## Au2Cu2SnBi (space group No. 107), (100) facet, 8.4 Å thick film
AM05 results
remark: doubtful: it includes the strain energy of another functional's geometry
surface energy: 1.00 J/m2

## RuN2 (space group No. 58), Ni substitutional on Ru (Ni_Ru), 1 out of 8
r2SCAN+rVV10 results
density of states within about 0.4 eV of the Fermi level: 0.384 states/eV per atom

## ordered W0.5Mo1.5C (space group No. 3), neutral Mo interstitial (Mo_i), periodic cell with 24 atoms
PBEsol+DMFT results
largest lasting moment of a d shell in the paramagnet: 0.108 μB
largest instantaneous moment of a d shell: 1.746 μB

## Co5Ge3 (space group P63/mcm)
PET-OMat-S (machine-learned potential) results
lowest optical phonon at the zone centre (negative if imaginary): 46.80 cm⁻¹

## Ba3In2WO9 (space group P-3m1), neutral Ba vacancy (site 1 of 2), 45-atom cell
HSE06 hybrid DFT results
calculated widest gap near the Fermi level: 3.167 eV
calculated gap between filled and empty levels: 0.000 eV
net spin moment of the cell: 2 μB
largest spin moment on one atom: 0.331 μB

## BaO (space group P63/mmc), (10-10) surface, 3.9 Å film
r2SCAN+D3(BJ)-ATM results
electron affinity: 0.80 eV
experimental value: BaO (Fm-3m): electron affinity = 0.57 eV (powder, quoted from Tsou and Hensley)

## NbMo4Cr (space group P4/mmm), (110) surface, 8.8 Å film
GGA-PBEsol results
work function: 4.65 eV

## CdHg2ZnS4 (space group No. 121), (100) facet, 14.3 Å thick film
SevenNet-0 (machine-learned potential) results
surface energy: 0.57 J/m2

## γ-CuMoO4
SOGGA11-X results
remark: doubtful
calculated widest gap near the Fermi level: 5.641 eV
calculated gap between filled and empty levels: 5.641 eV
largest spin moment on one atom: 0.810 μB

## LaGa3 (space group C2/m), (010) surface, 10.6 Å film
HSE06 hybrid DFT results
work function: 3.76 eV

## Y6AsBi3Sb2 (space group No. 5)
GGA-PBEsol results
formation energy: -1.14 eV/atom

## Ag2Al (space group No. 8), (010) facet, 5.8 Å thick film
r2SCAN meta-GGA results
remark: doubtful
density of states within about 0.2 eV of the Fermi level: 0.242 states/eV per atom

## Nb2Pt9Au (space group P4/mmm), neutral H interstitial, 24-atom cell
HSE06 hybrid DFT results
density of states within about 0.4 eV of the Fermi level: 0.230 states/eV per atom

## Ti5V3C2N2 (space group No. 8), (010) facet, 10.2 Å thick film
r2SCAN meta-GGA results
net magnetic moment: 0.26 μB/atom

## GaAlSe3, 2D form
HSE03 results
ionization energy: 6.80 eV

## LuAuSi (space group No. 187), In substitutional on Si (In_Si), 1 out of 8
GAM results
density of states within about 0.4 eV of the Fermi level: 0.284 states/eV per atom